## ZrSiO4 [P63mc]
DFT-PBEsol results
calculated energy band gap: 5.0 eV
experiment: ZrSiO4 (I41/amd): band gap = 7.1 eV (estimate from synchrotron-excited luminescence spectra)

## ordered Mg0.5Hg0.5Se0.75Te0.25 [P3m1], +2% biaxial strain in the (0001) plane
DFT-HSE06 results
volume per atom: 30 Å3/atom